Simulation summary

| Crystal | Space group | Case | experiment | Method | Remark | Result |
|---|---|---|---|---|---|---|
| CuPt-ordered In0.5Ga0.5Sb | - | (11-20) facet, 8.9-Å-thick slab | - | LDA | doubtful: it includes the strain energy of another functional's geometry | specific surface energy 0.53 J m-2 |
| hexagonal ordered CuTe0.5Se0.5 | P-6m2 | - | - | PBE | - | D(E) averaged from about 0.2 eV below to about 0.2 eV above EF 0.571 states/eV per atom |
| monoclinic Ag3O4 (silver(II,III) oxide) | P21/c | (010) facet, 13.8-Å-thick slab | - | r2SCAN+D3(BJ) | doubtful: it includes the strain energy of another functional's geometry | specific surface energy 1.31 J m-2 |
| rhombohedral ordered CdS0.4Se0.2Te0.4 | R3m | - | - | PET-MAD-S 1.6 (machine-learned potential) | - | formation enthalpy -0.68 eV atom⁻¹ |
| D03 Fe3Ga | Fm-3m | (110) surface, 8.0 Å film | - | r²SCAN | - | D(E) averaged from about 0.2 eV below to about 0.2 eV above EF 0.715 states/eV per atom; degree of spin polarisation around EF -49.25 %; largest on-site spin moment 2.793 Bohr magnetons |
| monoclinic S2 Se2 Sn1 Ti1 | P2/m | Sb_Sn defect, sublattice concentration 1/4 | - | rev-vdW-DF2 | - | ΔE_sub 0.31 eV |
| orthorhombic ordered Mg0.25Cd0.75S0.25Se0.25Te0.5 | Pmm2 | - | - | PBEsol | - | Mg–neighbour distance averaged over the 4 closest atoms 2.632 Å |
| gamma''-iron mononitride | - | (110) facet, 9.0-Å-thick slab | - | PBE | doubtful | specific surface energy 1.42 J m-2 |
| 1T-vanadium ditelluride | - | 2D form, 5 ML | - | LDA | - | magnetization M 0.00 μB/atom |
| tetragonal As1 B1 In2 P2 | I-4m2 | (100) facet, 3.8-Å-thick slab | - | PBE | - | electron affinity 4.02 eV |
| W2Se3Te | P3m1 | Mo substituting for W (next to 6 Se), 1 in 8 | - | rev-vdW-DF2 | - | ΔE_sub -0.42 eV |
| 3R-MoTe2 | R3m | sheet, 2 layers | - | LDA | - | cleavage energy Ecl 0.22 J m-2 |
| FeB-type hafnium monosilicide | - | (100) facet, 6.8-Å-thick slab | - | PBEsol | - | avg. NN distance rNN 2.521 Å; slab thickness between the outermost nuclei 5.187 Å; minimum interatomic distance 2.413 Å |
| trigonal ordered In0.5Ga0.5P0.5Sb0.5 | P3m1 | V_Ga× defect (site 3 of 3), 36-atom simulation cell | - | PBE | - | average outward displacement of the defect's nearest neighbors 0.090 Å; maximum atomic displacement in the host lattice 0.405 Å |
| monoclinic B1 S3 Tl1 | P21/c | (010) facet, 17.6-Å-thick slab | - | PBEsol | - | specific surface energy 0.08 J m-2 |
| tetragonal Co1 Fe4 Pt5 | P4/mmm | (110) facet, 5.7-Å-thick slab | - | PBEsol | - | D(E) averaged from about 0.2 eV below to about 0.2 eV above EF 1.125 states/eV per atom; degree of spin polarisation around EF -50.52 %; largest on-site spin moment 3.140 Bohr magnetons |
| YScAlN3 | C2/c | - | - | PBEsol | - | formation enthalpy -1.58 eV atom⁻¹ |
| hexagonal Ca1 Cd1 Ge1 P2 | P63mc | Au_Cd defect, sublattice concentration 1/6 | - | PW91 | doubtful | net μ_spin per cell 0.305 Bohr magnetons; largest on-site spin moment 0.022 Bohr magnetons |
| In2AlGaS6 | P1 | - | - | PBE0@PBE | - | theoretical band gap 3.27 eV |
| SnSSe | Cm | sheet, 1 layer | SnSSe (alloy, P-3m1): band gap 1.59 eV (nanostructure, diffuse reflectance) | LDA | - | theoretical band gap 0.84 eV |
| In2PAs | P3m1 | (11-20) surface, 6.3 Å film | - | PBEsol | - | theoretical minimum direct band gap 1.365 eV |
| monoclinic Ge1 Si1 Ti1 V1 | Cm | - | - | PBE | doubtful: it includes the strain energy of another functional's geometry | mixing enthalpy with respect to Pmm2 TiVGe2 and Pmm2 TiVSi2 11.98 meV atom⁻¹ |
| trigonal Ge6 Si1 Sn5 | P3m1 | V_Sn× defect (site 1 of 5), 36-atom simulation cell | - | SCAN | - | theoretical gap between the highest occupied and lowest unoccupied levels 0.000 eV |
| cubic ordered Mg0.25Cd0.75O | P-43m | - | - | SevenNet-l3i5+D3(BJ) (machine-learned potential) | - | mixing enthalpy with respect to F-43m CdO and F-43m MgO 6.867 meV atom⁻¹ |
| LuNbO4 | I41/amd | (110) surface, 7.6 Å film | - | HSE06@PBE | - | theoretical minimum direct band gap 5.623 eV |
| monoclinic Fe6 Mn1 | C2/m | (100) facet, 13.3-Å-thick slab | - | MEAM (force field) | - | specific surface energy 2.45 J m-2 |
| hexagonal Bi1 Pd1 | P63/mmc | - | a = 4.23, c = 5.69 Å (sobolevskite) | PBEsol | - | lattice parameter along the a axis 4.261 Å; unit cell dimension c 5.615 Å |
| monoclinic Ag1 H2 Li1 Pt1 | C2/c | - | - | PBE | doubtful: the cell and its end members may not have kept one structure | mixing enthalpy with respect to Immm PtAg2H2 and Immm PtLi2H2 3.064 meV atom⁻¹ |
| W3Mo2 | Fmmm | (010) surface, 4.5 Å film | - | r²SCAN | - | D(E) averaged from about 0.2 eV below to about 0.2 eV above EF 0.861 states/eV per atom |
| AlGa3SbAs3 | R3m | - | - | GFN1-xTB (tight binding) | - | volume 24.6 A^3/atom |
| SnGeSi14 | Cm | - | - | PET-OMat-S (machine-learned potential) | - | formation enthalpy 0.05 eV atom⁻¹ |
| rutile SnO2 | P42/mnm | (100) surface, 9.5 Å film | - | PET-OMat-S (machine-learned potential) | - | specific surface energy 1.11 J m-2 |